Within PBEsol, the strontium cobalt vanadium oxide SrCo3V4O12 in Im-3, no. 204 is found to have a maximum local spin moment of 1.383 Bohr magnetons.
the cobalt tin chloride CoSnCl6 in R-3, no. 148 was studied in HSE06, where its maximum local spin moment equals 2.687 Bohr magnetons.
Within HSE03, HoPo in I4/mmm (+3% biaxial strain in the (001) plane, other dimensions held) (remark: doubtful: the cells may be in different spin or electronic states, so their differences needn't come from the stated change) is found to have a maximum local spin moment of 3.043 Bohr magnetons.
Within HSE06, Mn3N2 in I4/mmm is found to have a maximum local spin moment of 3.394 Bohr magnetons. In experiments on it, the ordered moment is 3.4 μB (for Mn, 11 K, neutron powder diffraction).
Within TASK, ZrFeBiSrO6 in R3, no. 146 (remark: not the ground state) is found to have a maximum local spin moment of 4.257 Bohr magnetons.
Within r2SCAN, the lithium yttrium ruthenium oxide LiY2RuO6 in C2/m, no. 12 (at 5 GPa) is found to have a maximum local spin moment of 2.047 Bohr magnetons.
ilmenite-type MnGeO3 (-1% biaxial strain in the (0001) plane) was studied in r2SCAN+rVV10, where its maximum local spin moment equals 4.497 Bohr magnetons. In the lab, unstrained MnGeO3 (R-3) shows an ordered moment of 4.6 μB (for Mn, 4.2 K, time-of-flight neutron powder diffraction).
Within LDA, NiLaO6Br in P312, no. 149 (spins up-up-down) (remark: doubtful: this method may have relaxed the cell to another structure than the given one) is found to have a maximum local spin moment of 0.000 Bohr magnetons and a ΔE with respect to the FM-start solution of 0.000 meV per Ni atom.
Mn2LaSiN in Cmcm, no. 63 (+1.5% uniaxial strain along [100]) was studied in r2SCAN, where its maximum local spin moment equals 3.481 Bohr magnetons, its strain energy per atom equals 1.708 meV atom⁻¹ and its uniaxial stress σ (positive in tension) equals 2.270 GPa.
Co2P2O7 in C2/m, no. 12 was studied in PBEsol+SOC, where its maximum local spin moment equals 2.631 Bohr magnetons and its largest single-atom μ_orb (magnitude) equals 0.291 Bohr magnetons.
Within HSE06, the palladium manganese nickel sulfide Pd6MnNiS8 in P2/m, no. 10 (+0.5% uniaxial strain along [100]) is found to have a maximum local spin moment of 4.322 Bohr magnetons.
the copper fluoride CuF3 in C2/m, no. 12 (+4.5% shear strain between [010] and [001]) was studied in rSCAN, where its maximum local spin moment equals 1.171 Bohr magnetons.
the chromium nickel fluoride CrNiF6 in R-3, no. 148 was studied in PBEsol+SOC, where its maximum local spin moment equals 1.879 Bohr magnetons and its largest single-atom μ_orb (magnitude) equals 0.169 Bohr magnetons.
the chromium silver mercury selenide Cr4AgHgSe8 in F-43m, no. 216 (spins tetrahedral) was studied in HSE06, where its maximum local spin moment equals 2.882 Bohr magnetons and its ΔE relative to the FM-initialised state equals 77.23 meV per Cr atom.
Within PBEsol, the calcium manganese oxide CaMn2O5 in Pmmn, no. 59 (+3% uniaxial strain along [001]) is found to have a maximum local spin moment of 2.124 Bohr magnetons, a strain energy per atom of 0.710 meV atom⁻¹ and a uniaxial stress σ (positive in tension) of 0.620 GPa.
Within OFR2, the rubidium chromium selenide RbCrSe2 in R-3m, no. 166 is found to have a maximum local spin moment of 3.068 Bohr magnetons.